Computed values

r2SCAN+rVV10 gives NaCl-type SnSe a compression modulus of 60 GPa. As measured, SnSe (Pnma) has a bulk modulus of 31 GPa (isothermal).
GFN1-xTB (tight binding) gives gallium phosphide (GaP) (space group #166) a compression modulus of 59 GPa. In experiments on GaP (F-43m), the bulk modulus is 88.3 GPa.